Simulation summary

DFT-PBEsol run on HfTiCu2Ge4 in #99 finished: density of states within about 0.4 eV of the Fermi level = 0.406 states/eV per atom
DFT-PBEsol run on Sr2RuGa3 in #194 finished: volume = 20.8 Å³ per atom
hybrid DFT (HSE06) run on LaAu4Ga3 in P4/mmm finished: density of states within about 0.4 eV of the Fermi level = 0.366 states/eV per atom
DFT-PBEsol run on PdAsO4 in I41md, (110) surface, 4.6 Å film finished: work function = 7.10 eV
hybrid DFT (HSE06) run on HfVZrCrN4 in #25 finished: calculated band gap = 0.00 eV
DFT (r2SCAN) run on (010) YWN3 surface in #26, 5.9 Å thin film finished: surface energy = 0.88 J/m²
DFT-PBEsol run on Ti3Co2Al3 in #189 finished: calculated band gap = 0.00 eV
DFT (r2SCAN) run on ZrCu5 in #191, neutral vacancy on the copper sublattice (12-fold site), 36-atom simulation cell finished: density of states within about 0.4 eV of the Fermi level = 0.681 states/eV per atom
hybrid DFT (HSE06) run on NbCo2Al3 in #123 finished: calculated band gap = 0.00 eV
DFT (r2SCAN) run on Au2SeCl2 in #2 finished: lattice constant a = 3.683 Å, lattice constant b = 7.328 Å, lattice constant c = 9.446 Å, density = 7.367 g/cm³, mean distance to the nearest neighbour = 2.384 Å, shortest distance between two atoms = 2.368 Å
r2SCAN+D3(BJ) run on orthorhombic perovskite strontium zirconium oxide in #62, indium dopant on a zirconium site, 1/8 substitution finished: substitution energy = 8.04 eV
DFT-PBEsol run on CsRbAgSb in #11 finished: lattice constant a = 6.690 Å, lattice constant b = 6.527 Å, lattice constant c = 7.317 Å
optPBE-vdW run on (001) Ca8PN4 surface in #216, 5.2 Å thin film (remark: doubtful: it includes the strain energy of another functional's geometry) finished: surface energy = 0.55 J/m²
r2SCAN+D3(BJ)-ATM run on Rh2AgGa2 in P4/mbm, (100) surface, 10.6 Å film finished: density of states within about 0.2 eV of the Fermi level = 0.430 states/eV per atom
r2SCAN+D3(BJ) run on CaAg2Ga in R-3m finished: density of states within about 0.2 eV of the Fermi level = 0.346 states/eV per atom, mean Fermi velocity = 8.936 10⁵ m/s
DFT (r2SCAN) run on La3AgSiSe7 in #173 finished: lattice constant a = 10.90 Å, lattice constant c = 6.100 Å [experiment: a = 10.576, c = 5.987 Å (diffraction)]
DFT (r2SCAN) run on Ba3Zn2P4 in #12 finished: formation energy = -1.01 eV per atom
PET-MAD-S 1.6 (machine-learned potential) run on TaPtCuZn in #216 finished: shear modulus (Hill average) = 54.92 GPa, Young's modulus (Hill average) = 149.2 GPa, elastic constant C11 = 208.2 GPa, elastic constant C12 = 158.2 GPa, elastic constant C44 = 92.30 GPa, Poisson's ratio (Hill average) = 0.358
MACE-MPA-0+D3(BJ) (machine-learned potential) run on MgZn2CdSSeTe2 in #1 finished: transverse speed of sound in a polycrystal = 1.898 km/s, elastic Debye temperature = 211.9 K
DFT (r2SCAN) run on Au7ZnIn2Sb2 in #69, platinum dopant on a gold site (6-fold site), 1/14 substitution finished: lattice constant a = 5.608 Å, lattice constant b = 5.609 Å, lattice constant c = 33.25 Å, mean distance from the doped site to its 6 nearest neighbours = 2.759 Å, change in volume per atom = -0.718 %
DFT (r2SCAN) run on Nb5W4 in I4/mmm, (110) surface, 13.7 Å film finished: density of states within about 0.2 eV of the Fermi level = 0.853 states/eV per atom
DFT (r2SCAN) run on Sc6P2As3Sb in #12 finished: formation energy = -1.54 eV per atom
r2SCAN+D3(BJ) run on Hf3VTe8 in #166, two-dimensional structure, 2 ML finished: work function = 5.24 eV
BEEF-vdW run on (010) Ni2AuAgSn4 surface in #12, 8.2 Å thin film finished: density of states within about 0.2 eV of the Fermi level = 0.665 states/eV per atom
DFT (LDA) run on (100) Hf2WIrO8 surface in #35, 10.2 Å thin film (remark: doubtful: it includes the strain energy of another functional's geometry) finished: surface energy = 1.94 J/m²
r2SCAN+SOC run on (11-20) LaYAsSb surface in #160, 8.6 Å thin film finished: electron affinity = 3.60 eV
DFT-PBEsol run on Ti4GaC2S in #187, neutral vacancy on the sulfur sublattice, 32-atom simulation cell finished: density of states within about 0.4 eV of the Fermi level = 0.378 states/eV per atom
mBEEF run on In3P2As in #6 finished: calculated widest gap near the Fermi level = 0.705 eV, calculated gap between filled and empty levels = 0.705 eV
hybrid DFT (HSE06) run on (110) LaNi3Zn2 surface in #63, 6.1 Å thin film (remark: doubtful: it includes the strain energy of another functional's geometry) finished: surface energy = 1.21 J/m²
HISS run on TaMoSi in Ima2, (010) surface, 9.0 Å film (remark: doubtful: it includes the strain energy of another functional's geometry) finished: surface energy = 3.49 J/m²
DFT (r2SCAN) run on (010) Ba4SrAu surface in #11, 8.4 Å thin film finished: mean distance to the nearest neighbour = 3.405 Å, distance between the film's outermost nuclei = 8.216 Å, shortest distance between two atoms = 3.129 Å
DFT-PBEsol run on (11-20) BaSc2S3 surface in #164, 9.5 Å thin film finished: work function = 2.35 eV